Formula & Symmetry & Case & measured & Method & Remark & Result \\
\hline
In3P2As & Imm2 & - & - & DFT-HSE06 & - & calculated VBM–CBM gap 0.9 eV \\
AlB5N5P & Cm, monoclinic & - & - & GFN1-xTB (tight binding) & - & V/N 12 A^3/atom \\
ordered W0.5Mo0.5O3 & P4mm, tetragonal & - & - & PET-MAD-S 1.6 (machine-learned potential) & - & wavenumber of the lowest-lying optical phonon at the Brillouin zone centre (negative if imaginary) -178.5 cm-1 \\
platinum bismuth antimonide (PtBiSb) & R3, rhombohedral & - & - & DFT-PBE & - & V/N 25 A^3/atom \\
KYS2 & R-3m & - & - & MACE-MPA-0+D3(BJ) (machine-learned potential) & - & G_VRH 30.13 GPa; isotropic Young's modulus in the Voigt–Reuss–Hill (VRH) scheme 74.26 GPa; elastic modulus C11 94.23 GPa; elastic modulus C12 23.71 GPa; elastic modulus C13 26.77 GPa; elastic modulus C33 74.84 GPa \\
intermetallic RhCuAl4 & Cmmm, orthorhombic & external pressure of 15 GPa & - & DFT-r2SCAN & - & a-axis lattice constant 5.341 Å; unit-cell parameter b 8.149 Å; c-axis lattice parameter 4.075 Å; theoretical density 5.138 g cm⁻³; nearest-neighbor distance averaged over all atoms 2.431 Å; shortest Al nearest-neighbour distance 2.426 Å \\
intermetallic CoAgCu6 & P4/mmm, tetragonal & -3% equibiaxial strain in (001) & - & optB88-vdW & - & magnetization M 0.1 μB/atom \\
CoNiGeSi & P21, monoclinic & +2% equibiaxial strain in (001) & - & DFT-PBEsol & - & distance from cobalt to the furthest atom in its first coordination sphere 2.847 Å; strain perpendicular to the (001) plane -1.878 % \\
tungsten rhenium sulfide (WRe2S6) & - & 2D slab & - & DFT (LDA) & - & ionisation energy 4.9 eV \\
iron platinum boride (Fe3PtB4) & Imm2, orthorhombic & - & - & DFT-PBE & - & magnetization M 0.5 μB/atom \\
tantalum silicide (Ta2Si) & Fm-3m, cubic & - & - & DFT-PBE & without LO-TO splitting & highest Γ-point phonon frequency 355 cm-1 \\
strontium iron tantalum oxide (SrFe2Ta2O9) & Cmc21, orthorhombic & - & - & PBE+U & - & V/N 15 A^3/atom \\
tantalum vanadium oxide (TaVO5) & I4mm, tetragonal & - & - & DFT-PBEsol & - & a-axis lattice constant 5.098 Å; c-axis lattice parameter 9.174 Å; theoretical density 4.343 g cm⁻³; nearest-neighbor distance averaged over all atoms 1.801 Å \\
Sn2SiN4 & Fd-3m & - & - & DFT-r2SCAN & - & elastic modulus C44 183.5 GPa; ν_VRH 0.218; hardness (Vickers, empirical estimate) 24.06 GPa; polycrystalline longitudinal elastic wave velocity vl 8.123 km s⁻¹; transverse sound velocity vt of the polycrystalline aggregate 4.876 km s⁻¹; Debye temperature derived from elastic moduli 713.9 K \\
tantalum oxide (Ta2O5) & Cmmm, orthorhombic & external pressure of 2.5 GPa & Ta2O5 (Pmmm) at ambient pressure: volume 12.73 Å³/atom (diffraction) & DFT-PBE & - & V/N 14 A^3/atom \\
Hf2TiSiO8 & I-4m2, tetragonal & - & - & DFT-HSE06 & - & calculated VBM–CBM gap 5.5 eV \\